ilmenite sodium bismuthate in R-3, no. 148 / r2SCAN+rVV10 / calculated lowest direct bandgap: 1.868 eV
AlN (aluminum nitride) in F-43m, no. 216, (110) surface plane, 9.3 Å thin film / HSE06@PBE / calculated lowest direct bandgap: 4.205 eV [experiment: AlN (F-43m): smallest direct gap = 5.93 eV (film, spectroscopic ellipsometry)]
epsilon-InSe in P-6m2 / LDA (remark: doubtful: the gap is so narrow that the bands may be crossed or inverted) / calculated lowest direct bandgap: 0.112 eV [experiment: band gap = 1.31 eV (4 K, near-band-edge photoluminescence peak)]
zinc-blende GaP in F-43m / HSE06@PBE / calculated lowest direct bandgap: 2.804 eV [experiment: smallest direct gap = 2.88 eV]
HfO4Sr2 in Pbam, no. 55 / PBE0@PBE / calculated lowest direct bandgap: 5.848 eV
beta-GaS in P63/mmc, sheet, 2 layers / revPBE+D3(BJ) / calculated lowest direct bandgap: 2.382 eV [experiment: bulk GaS (hexagonal, P63/mmc): smallest direct gap = 3.05 eV]
AlGa2P3 in Cmc21, (100) surface, 17.5 Å film / PBE0@PBE / calculated lowest direct bandgap: 3.059 eV
wurtzite magnesium telluride (10-10), 4.0 Å thin film / HSE06@PBE / calculated lowest direct bandgap: 3.631 eV [experiment: bulk MgTe (β, wurtzite, P63mc): band gap = 3.49 eV (direct)]
ordered Sb2Se1.5S1.5 in P2/m, no. 10, atomically thin sheet, 2L / HSE06 / calculated lowest direct bandgap: 0.702 eV [experiment: Sb2Se1.5S1.5 (alloy, Pnma): band gap = 1.33 eV (nanostructure, optical absorption)]
Na3SbS4 (sodium thioantimonate) in I-43m, no. 217, (001) surface plane, 10.7 Å thin film / r²SCAN / calculated lowest direct bandgap: 2.574 eV
2H-germanium (11-20), hydrogen-terminated film, 10.0 Å thick / HSE06 / calculated lowest direct bandgap: 1.982 eV
diamond (carbon), (111) surface plane, hydrogen-terminated film, 16.4 Å thick / PBEsol / calculated lowest direct bandgap: 2.650 eV [experiment: bulk C (diamond, Fd-3m): smallest direct gap = 7.12 eV (natural diamond, onset of direct absorption, optical absorption)]
HfSiC2 in P3m1 / PBE / calculated lowest direct bandgap: 1.199 eV
ZnSiO3 in C2/m / LDA / calculated lowest direct bandgap: 3.257 eV
ClHOPb in C2/m, no. 12, atomically thin sheet, 2L / PBE0@PBE / calculated lowest direct bandgap: 4.563 eV
ScTaO4 (scandium tantalate) in P-1, no. 2, (010) surface plane, 5.1 Å thin film / revTPSS / calculated lowest direct bandgap: 2.689 eV